First-principles data

orthorhombic MgSiO3 perovskite
functional: SG4
shear modulus (Hill average): 168.1 GPa
Young's modulus (Hill average): 410.1 GPa
Poisson's ratio (Hill average): 0.220
longitudinal speed of sound in a polycrystal: 10.70 km/s
transverse speed of sound in a polycrystal: 6.412 km/s
observed: shear modulus = 184.2 GPa (perovskite (GdFeO3 type), Hill average), Poisson's ratio = 0.2 (perovskite), longitudinal speed of sound = 11.04 km/s (perovskite, 298 K, Brillouin scattering), transverse speed of sound = 6.49 km/s (polycrystal, Brillouin scattering); MgSiO3 (phase not stated): Young's modulus = 90 GPa (ceramic)

MnRh2S4 (Fd-3m)
functional: GGA-PBEsol
shear modulus (Hill average): 40.54 GPa
Young's modulus (Hill average): 106.4 GPa
largest spin moment on one atom: 3.661 μB
Poisson's ratio (Hill average): 0.312
longitudinal speed of sound in a polycrystal: 5.219 km/s

ordered Ta0.5Nb0.5W3 (Cmmm)
functional: PET-OMat-S (machine-learned potential)
shear modulus (Hill average): 104.6 GPa
Young's modulus (Hill average): 277.3 GPa
Poisson's ratio (Hill average): 0.326
longitudinal speed of sound in a polycrystal: 4.849 km/s
transverse speed of sound in a polycrystal: 2.466 km/s
elastic Debye temperature: 322.4 K

zinc-blende CdSe (F-43m)
functional: PET-MAD-S 1.6 (machine-learned potential)
shear modulus (Hill average): 15.21 GPa
Young's modulus (Hill average): 41.27 GPa
elastic constant C11: 59.82 GPa
elastic constant C12: 42.07 GPa
elastic constant C44: 21.82 GPa
Poisson's ratio (Hill average): 0.357
observed: CdSe (F-43m): Young's modulus = 53 GPa (film, on GaSb (211)B substrate, nanoindentation); CdSe (P63mc): shear modulus = 15.3 GPa, Poisson's ratio = 0.38 (polycrystal, 295 K, from pulse-echo speeds of sound)

SrAt2 (P-3m1), lattice parameters set to CaAt2 values
functional: rev-vdW-DF2
shear modulus (Hill average): 8.76 GPa
Young's modulus (Hill average): 23.08 GPa
elastic constant C11: 33.54 GPa
elastic constant C12: 12.92 GPa
elastic constant C13: 15.72 GPa

CAtN (R3m)
functional: PET-MAD-S 1.6+D3(BJ) (machine-learned potential)
shear modulus (Hill average): 11.73 GPa
Young's modulus (Hill average): 29.86 GPa
elastic constant C11: 10.20 GPa
elastic constant C12: 2.78 GPa
elastic constant C13: 5.31 GPa
elastic constant C33: 287.8 GPa

TiRhP (Pnma)
functional: PET-OMat-S (machine-learned potential)
shear modulus (Hill average): 89.12 GPa
Young's modulus (Hill average): 233.2 GPa
Poisson's ratio (Hill average): 0.308
longitudinal speed of sound in a polycrystal: 6.653 km/s
transverse speed of sound in a polycrystal: 3.504 km/s
elastic Debye temperature: 485.6 K

BaY2O2 (I4/mmm)
functional: SevenNet-l3i5 (machine-learned potential)
remark: doubtful: it relaxed to a cell whose proportions differ from the given one's by over 8%
shear modulus (Hill average): 34.52 GPa
Young's modulus (Hill average): 90.83 GPa
elastic constant C11: 130.6 GPa
elastic constant C12: 51.72 GPa
elastic constant C13: 56.22 GPa
elastic constant C33: 151.3 GPa

Zn4SSe2Te (R3m)
functional: Stillinger-Weber (force field)
shear modulus (Hill average): 36.11 GPa
Young's modulus (Hill average): 95.32 GPa
elastic constant C11: 153.4 GPa
elastic constant C12: 71.66 GPa
elastic constant C13: 55.56 GPa
elastic constant C33: 128.1 GPa

SrTiV2O8 (C2/m)
functional: PET-MAD-S 1.6+D3(BJ) (machine-learned potential)
shear modulus (Hill average): 36.93 GPa
Young's modulus (Hill average): 92.65 GPa
energy relative to the P-3m1 structure: -11.55 meV/atom
Poisson's ratio (Hill average): 0.254
longitudinal speed of sound in a polycrystal: 5.586 km/s
transverse speed of sound in a polycrystal: 3.206 km/s

AgNi3Cu2 (P-3m1), lattice parameters set to CoNi3Cu2 values
functional: PET-OMat-S (machine-learned potential)
shear modulus (Hill average): 87.01 GPa
Young's modulus (Hill average): 234.3 GPa
elastic constant C11: 414.9 GPa
elastic constant C12: 191.8 GPa
elastic constant C13: 165.0 GPa
elastic constant C33: 418.9 GPa

TaW4 (I4/m)
functional: PET-OMat-S (machine-learned potential)
shear modulus (Hill average): 113.0 GPa
Young's modulus (Hill average): 298.0 GPa
elastic constant C11: 428.0 GPa
elastic constant C12: 206.5 GPa
elastic constant C13: 185.2 GPa
elastic constant C33: 453.1 GPa
observed: Ta0.2W0.8 (alloy, Im-3m): Young's modulus = 321 GPa (polycrystal, powder metallurgy, read from smoothed curve)